Calculations on the (010) face of ordered Sn0.5Ge0.25Si0.25 [Cm] (11.0 Å thick film) with PBEsol yield a work function of 4.13 eV. Calculations on the (010) face of VW3 [Cmmm] (4.4 Å thick film) with LDA yield a density of states within about 0.2 eV of the Fermi level of 1.245 states/eV per atom. With r2SCAN, we obtain for BaSrTi2O6 [Fm-3m] (remark: doubtful) a hole mass (harmonic mean over directions) of 1.138 m_e. Calculations on the (11-20) face of ordered Zn0.5Hg0.5Se0.5Te0.5 [R3m] (6.4 Å thick film) with r2SCAN yield an electron affinity of 4.00 eV. With PBE, we obtain for Si2GeS6 [C2] (remark: doubtful: it includes the strain energy of another functional's geometry) an energy of mixing from SiS2 and GeS2 in the P3221 structure of -2.472 meV/atom. Calculations on TaNbCN [P3] with PBE yield a density of states within about 0.4 eV of the Fermi level of 0.363 states/eV per atom. Calculations on the Zn_In defect (site 2 of 2) in In5GaN6 [P31m] (1 out of 15) with r2SCAN yield a lattice constant a of 6.016 Å, a lattice constant c of 5.615 Å, a mean distance from the doped site to its 4 nearest neighbours of 2.090 Å and a change in volume per atom of -1.229 %. Calculations on the (110) surface of AlN [F-43m] (4.6 Å film) with PBEsol yield a surface energy of 2.51 J/m2. With PBEsol, we obtain for the (11-20) face of ordered Ta0.5Nb0.5N [P-6m2] (4.5 Å thick film) a density of states within about 0.2 eV of the Fermi level of 0.727 states/eV per atom. Calculations on the (110) face of ordered Sn0.25Si0.75 [C2/m] (11.6 Å thick hydrogen-passivated film) with PBEsol yield an ionization energy of 4.78 eV. Calculations on a neutral Ca vacancy in Sr2CaO3 [P-3m1] (under -2.4% of biaxial strain in the (0001) plane ({111} on the underlying cubic axes), 24-atom cell) with r²SCAN0 yield a theoretical widest gap near the Fermi level of 4.366 eV, a theoretical gap between filled and empty levels of 0.000 eV, a net spin moment of the cell of 2 μB and a largest spin moment on one atom of 0.273 μB. Calculations on ordered W0.5Mo0.5Te2 [Pmmn] with rev-vdW-DF2 (remark: doubtful) yield a mean electron mass of 0.47 m_e. Calculations on the (11-20) face of ordered AlP0.5Sb0.5 [P3m1] (14.3 Å thick film) with r2SCAN yield a mean distance to the nearest neighbour of 2.428 Å, a distance between the film's outermost nuclei of 13.36 Å and a shortest distance between two atoms of 2.303 Å. Calculations on the (10-10) face of Be2GaTi3 [P-3m1] (3.7 Å thick film) with PET-MAD-S 1.6 (machine-learned potential) yield a surface energy of 2.29 J/m2. When InP (F-43m) is measured, the formation enthalpy is -88.7 kJ/mol (298 K). With PBEsol, we obtain for zinc-blende InP [F-43m] an energy of formation of -0.21 eV/atom. Calculations on the (110) face of rhenium ditelluride [Pa-3] (6.9 Å thick film) with PBEsol yield a mean distance to the nearest neighbour of 2.582 Å, a distance between the film's outermost nuclei of 6.592 Å and a shortest distance between two atoms of 2.518 Å. Calculations on the (0001) face of InGaO3 [R-3] (4.8 Å thick film) with PBEsol yield an electron affinity of 4.05 eV. Experiment gives SiO2 (amorphous) an ionisation energy of 9.4 eV. Calculations on the (0001) surface of α-quartz SiO2 [P3121] (5.5 Å film) with PBEsol yield an ionization energy of 8.31 eV. With rev-vdW-DF2, we obtain for Ge2NI [Pmn21] an energy of formation of 0.09 eV/atom. Calculations on BiSbSeTe2 [P2/m] with r²SCAN+D3(BJ) yield a lowest optical phonon at the zone centre (negative if imaginary) of 40.66 cm⁻¹. Calculations on the (10-10) surface of RhCo [P63/mmc] (4.5 Å film) with PBEsol yield a net moment of 1.28 μB/atom. Calculations on the V_Ni× defect in RuPd2NiGe2 [P-4m2] (supercell size: 24 atoms) with PBEsol yield a mean outward shift of the defect site's first shell of neighbours of -0.138 Å and a largest shift of a host atom of 0.345 Å. Calculations on the V_As× defect (site 1 of 5) in Al6PAs5 [P3m1] (36-atom supercell, elemental reference states) with MACE-MPA-0 (machine-learned potential) yield a defect formation energy of 3.38 eV. When MoS2 (2H monolayer, P63/mmc) is measured, the ionisation energy is 6.02 eV (monolayer, UPS). With LDA, we obtain for a freestanding sheet of rhombohedral molybdenum(IV) sulfide (2 monolayers) (remark: doubtful) an ionization energy of 5.50 eV. With LDA, we obtain for ZrGeSi2N4O2 [P1] a theoretical band gap of 3.33 eV. With PBEsol, we obtain for a neutral As vacancy in CuPt-ordered Ga2PAs [R3m] (28-atom cell) a mean outward shift of the defect site's first shell of neighbours of -0.257 Å and a largest shift of a host atom of 0.488 Å. Calculations on the (110) face of Na2PS3 [C2/m] (16.7 Å thick film) with PBEsol yield an electron affinity of 2.22 eV. Experimentally, AlF3 (R-3c) has a static permittivity of 6. With PBE, we obtain for α-aluminum trifluoride [R-3c] a static permittivity of 5.0. With PBEsol, we obtain for the (11-20) face of delafossite silver aluminum oxide [R-3m] (7.2 Å thick film) an electron affinity of 3.69 eV. As measured, undoped Si3N4 (P31c) has an optical gap of 5.6 eV (powder, diffuse reflectance edge). With HSE06@PBE, we obtain for the C_N defect (site 4 of 4) in alpha-trisilicon tetranitride (1 out of 16) a theoretical widest gap near the Fermi level of 3.122 eV, a theoretical gap between filled and empty levels of 2.567 eV, a net spin moment of the cell of 1 μB and a largest spin moment on one atom of 0.231 μB. Calculations on the (100) face of Ag2CuSn [P21/m] (9.8 Å thick film) with PBEsol yield a surface energy of 0.80 J/m2. Calculations on GaAl5As6 [Pm] with SevenNet-l3i5 (machine-learned potential) yield a volume of 23.7 Å³/atom.